{"formula": "rhombohedral InGaSbAs", "sg": "R3m", "case": "(11-20)-oriented surface, 10.8 Å thick film", "xc": "DFT (r2SCAN)", "remark": "doubtful: it includes the strain energy of another functional's geometry", "surface formation energy [J m-2]": 0.56}
{"formula": "c-Na3PS4", "case": "(001)-oriented surface, 13.8 Å thick film", "xc": "PBE+D3", "remark": "doubtful: it includes the strain energy of another functional's geometry", "surface formation energy [J m-2]": 0.51}
{"formula": "HfZrC2", "sg": "R-3m", "case": "neutral Hf vacancy, 28-atom cell, from the pure elements", "xc": "optB86b-vdW", "remark": "doubtful: it includes the strain energy of another functional's geometry", "formation energy [eV]": 9.51}
{"formula": "CdZrN2", "sg": "R-3m", "case": "O substituting for N, 1 in 14", "xc": "DFT (PBEsol)", "substitution energy [eV]": -2.07}
{"formula": "TaS2", "case": "Nb_Ta in a sheet, dopant: Nb, 25%", "xc": "DFT (PBEsol)", "out-of-plane distance between the outermost atoms [Å]": 3.075, "mean dopant–neighbour distance over the 6 closest atoms [Å]": 2.467, "relative change in area per atom [%]": -0.082}
{"formula": "Si5Ge3", "sg": "P-43m", "xc": "MACE-MPA-0 (machine-learned potential)", "ΔEf [eV/atom]": 0.02}
{"formula": "rhombohedral CdZnS2", "sg": "R3m", "case": "(11-20)-oriented surface, 6.0 Å thick film", "xc": "DFT (PBE)", "mean nearest-neighbour distance [Å]": 2.356, "film thickness (nucleus to nucleus) [Å]": 4.457, "shortest interatomic distance [Å]": 2.277}
{"formula": "monoclinic OsSbS", "sg": "P2_1/c", "case": "(001)-oriented surface, 11.6 Å thick film", "xc": "TPSS", "workfunction [eV]": 4.54}
{"formula": "Bi2Te3", "case": "Br_Te (3-fold site) in a sheet, dopant: Br, 16.7%", "xc": "DFT (PBEsol)", "out-of-plane distance between the outermost atoms [Å]": 7.210, "mean dopant–neighbour distance over the 3 closest atoms [Å]": 3.049, "relative change in area per atom [%]": 5.439}
{"formula": "monoclinic YSc3In2N6", "sg": "C2/m", "xc": "DFT-LDA", "remark": "doubtful: it includes the strain energy of another functional's geometry", "ΔEf [eV/atom]": -1.66}
{"formula": "hexagonal SnMo3S8", "sg": "P-6m2", "case": "v_S (q = 0) (site 3 of 4), 36-atom supercell, referenced to the pure elements", "xc": "PBE+D3(BJ)", "formation energy [eV]": 3.54}
{"formula": "orthorhombic MnFe2Co2", "sg": "Imm2", "case": "Ir_Co (next to 3 Co, 5 Fe and 4 Mn), 1 out of 14", "xc": "PET-OMat-S (machine-learned potential)", "substitution energy [eV]": -0.29}
{"formula": "TiPtSi", "sg": "Pnma", "case": "(010) surface, 7.6 Å film", "xc": "HSEsol", "workfunction [eV]": 4.71}
{"formula": "trigonal GeBi4Te7", "sg": "P-3m1", "xc": "r2SCAN+rVV10", "calculated largest gap near EF [eV]": 0.784, "calculated electronic gap between occupied and empty levels [eV]": 0.784, "measured": "band gap 0.21 eV (electrical resistivity)"}
{"formula": "α-Mg3Sb2", "xc": "DFT-LDA", "calculated electronic gap between occupied and empty levels [eV]": 0.063}
{"formula": "trigonal Hf2ZrBC2", "sg": "P3m1", "case": "Ti_Zr, 1 out of 4", "xc": "DFT (PBE)", "substitution energy [eV]": 0.35}
{"formula": "NbMoN2", "sg": "P3m1", "xc": "DFT (PBE)", "incompressibility [GPa]": 327}
{"formula": "TaWMoS6", "sg": "Cm", "case": "sheet, 2 layers", "xc": "rVV10", "energy of cleavage [J m-2]": 0.50}
{"formula": "tetragonal Sr6PbSnO2", "sg": "P4/mmm", "xc": "SevenNet-0+D3(BJ) (machine-learned potential)", "ΔEf [eV/atom]": -1.61}
{"formula": "cubic AlN", "sg": "Fm-3m", "xc": "MACE-MPA-0+D3(BJ) (machine-learned potential)", "average volume per atom [Å³ per atom]": 8.1, "measured": "AlN (P63mc): volume 10.43 Å³/atom (diffraction)"}
{"formula": "6H-SiC", "sg": "P63mc", "case": "Ga substituting for Si (site 3 of 3), 1 in 24", "xc": "DFT-LDA", "remark": "doubtful: it includes the strain energy of another functional's geometry", "substitution energy [eV]": 2.57}
{"formula": "rhombohedral Na2ReI6", "sg": "R-3", "case": "two-dimensional structure, thickness of 2 layers", "xc": "DFT-LDA", "largest single-site spin moment (m_max) [μ_B]": 2.062}
{"formula": "Ru2PtAg", "sg": "P3m1", "xc": "DFT (r2SCAN)", "ΔEf [eV/atom]": 0.06}
{"formula": "cubic SrNbO3", "xc": "DFT (PBEsol)", "a-axis lattice constant [Å]": 4.012, "mass per unit volume [g/cc]": 5.875, "mean nearest-neighbour distance [Å]": 2.172, "mean separation ⟨d⟩ between strontium and its 12 closest neighbors [Å]": 2.837, "measured": "a = 4.023 Å (cubic perovskite)"}